DFT results

According to mBEEF, cubic In3 Se4 [P-43m, #215] (remark: doubtful: it includes the strain energy of another functional's geometry) has a formation energy of -0.5 eV/atom. At the PBEsol level, the (0 0 1) face of orthorhombic Fe1 Nb8 [Fmmm, #69] (film 6.8 angstroms in thickness) shows a work function of 4.7 eV. At the r2SCAN level, the (101) surface of TiMo2Ga2 [P4/mbm] (9.1 Å film) (remark: doubtful: the cells may differ in a second way, such as a distortion that only some of them made, so their differences needn't come from the stated change) shows a surface energy of 2.4 J/m2. At the r2SCAN+SOC level, the (10-11) surface of MgSnP [R-3m] (7.6 Å film) shows a surface energy of 0.7 J/m2. According to PBEsol, a Ge atom occupying a Si lattice site (next to 4 Hf, 4 Nb and 1 Zr) in tetragonal Hf1 Nb2 Si2 Zr1 [I4mm, #107] (site fraction 1/10) has a substitution energy of 0.2 eV. According to rVV10, a nanosheet of triclinic B1 F6 In1 Sr1 [P1, #1] (1 monolayer) has a mean distance to the nearest neighbour of 1.813 Å, a height between the outermost atoms of 4.614 Å, a lattice constant a of 4.442 Å and a lattice constant b of 5.045 Å. According to PBEsol, the (1 0 0) face of orthorhombic B1 Cu1 Sc1 [Cmcm, #63] (film 6.8 angstroms in thickness) has a density of states within about 0.2 eV of the Fermi level of 0.679 states/eV per atom. At the optB88-vdW level, Sr2Mg5In3 [P-4m2] (remark: doubtful) shows a density of states within about 0.4 eV of the Fermi level of 0.495 states/eV per atom. At the PBEsol level, hexagonal Al3 Cu1 Ti2 [P63/mmc, #194] shows a bulk modulus of 126 GPa. According to PET-MAD-S 1.6 (machine-learned potential), MoW2VSe5Te3 [Pm] (remark: doubtful: it includes the strain energy of another functional's geometry) has an energy of mixing from Mo3VSe5Te3 and W3VSe5Te3 in the Pm structure of -1.297 meV/atom. At the r2SCAN+rVV10 level, a sheet of CoI3 [R-3] (3 layers) shows an ionization potential of 5.7 eV. At the PBEsol level, tetragonal Ag1 Ti2 [I4/mmm, #139] shows a density of states within about 0.2 eV of the Fermi level of 0.723 states/eV per atom and a mean Fermi velocity of 3.320 10⁵ m/s. According to r2SCAN, the (1 1 1) face of cubic Br6 K2 V1 [Fm-3m, #225] (film 11.7 angstroms in thickness) has a mean distance to the nearest neighbour of 2.708 Å, a distance between the film's outermost nuclei of 8.893 Å and a shortest distance between two atoms of 2.461 Å. According to rVV10, tetragonal Ta5 Te2 [I4/mmm, #139] has a lowest optical phonon at the zone centre (negative if imaginary) of 36.15 cm⁻¹. According to HSE06, the neutral In vacancy in trigonal In3 Ir1 La3 Sn2 [P31m, #157] (supercell of 27 atoms) has a density of states within about 0.4 eV of the Fermi level of 0.336 states/eV per atom. According to mBEEF, the (0 0 1) face of orthorhombic Al1 Cu2 [Cmcm, #63] (film 8.5 angstroms in thickness) (remark: doubtful: it includes the strain energy of another functional's geometry) has a surface energy of 1.3 J/m2. According to r2SCAN+D3(BJ), a nanosheet of monoclinic Re1 S6 Ta1 W1 [Cm, #8] (layer count 3) (remark: doubtful) has an ionization potential of 5.3 eV. At the r2SCAN level, Cd4S3Se [R3m] shows a lattice constant a of 4.199 Å and a lattice constant c of 82.39 Å. According to PBEsol, a neutral Ca-on-Pd antisite defect (5-fold site) in tetragonal Ca2 Ga4 Pd3 Pt1 [P-4m2, #115] (supercell of 30 atoms) has a density of states within about 0.4 eV of the Fermi level of 0.440 states/eV per atom. According to LDA, a W atom occupying an Ir lattice site in L12 TiIr3 [Pm-3m, #221] (W doping level: 16.7%) has a density of states within about 0.4 eV of the Fermi level of 0.816 states/eV per atom. According to r2SCAN, tetragonal Ag1 As1 In2 Te2 [I-4m2, #119] has a shear modulus (Hill average) of 17.24 GPa, a Young's modulus (Hill average) of 46.03 GPa, a Poisson's ratio (Hill average) of 0.335, a longitudinal speed of sound in a polycrystal of 3.471 km/s, a transverse speed of sound in a polycrystal of 1.730 km/s and an elastic Debye temperature of 181.9 K. According to HSE06, the (111) surface of vacancy-ordered double perovskite Rb2ZrCl6 [Fm-3m] (5.8 Å film) has an ionization potential of 7.9 eV. At the MACE-MPA-0 (machine-learned potential) level, a neutral Fe-on-Ti antisite defect (site 1 of 2) in trigonal Fe1 S6 Ti3 [P-31c, #163] (40-atom simulation cell, with respect to the elemental phases) shows a formation energy of 2.4 eV. According to LDA, the (10-11) face of rhombohedral Cr6 Ti7 [R-3m, #166] (film 12.3 angstroms in thickness) has a theoretical band gap of 0.0 eV. According to PBEsol, PuOCl [P4/nmm] (remark: doubtful) has a density of states within about 0.4 eV of the Fermi level of 1.873 states/eV per atom and a spin polarisation near the Fermi level of 100 %. According to r2SCAN, the neutral Ca vacancy in cubic Ca1 Pb3 [Pm-3m, #221] (Ca-rich environment, 32 atoms per supercell) has a formation energy of 2.0 eV. Experimentally, Cl1 Fe1 Mo1 O4 (P4/nmm) has a volume of 16.24 Å³/atom (diffraction). According to optB88-vdW, tetragonal Cl1 Fe1 Mo1 O4 [P4/nmm, #129] (remark: not the ground state) has a volume of 17 Å³/atom. According to HSE06, tetragonal Co3 Ru3 Ta2 [P-4m2, #115] has a density of states within about 0.4 eV of the Fermi level of 0.605 states/eV per atom. At the MS1 level, the (100) surface of VRh8 [I4/mmm] (8.0 Å film) shows a work function of 4.3 eV. At the OFR2 level, the (1 0 0) face of orthorhombic Ca2 Mg1 Ni2 [Immm, #71] (film 8.3 angstroms in thickness) (remark: doubtful: it includes the strain energy of another functional's geometry) shows a surface energy of 1.0 J/m2. According to HSE06, monoclinic In3 Rh7 [C2/m, #12] has a theoretical band gap of 0.0 eV. According to HISS+SOC, the (1 0 0) face of orthorhombic Pt1 Rb2 Te2 [Immm, #71] (film 10.0 angstroms in thickness) (remark: doubtful: it includes the strain energy of another functional's geometry) has a surface energy of 0.8 J/m2.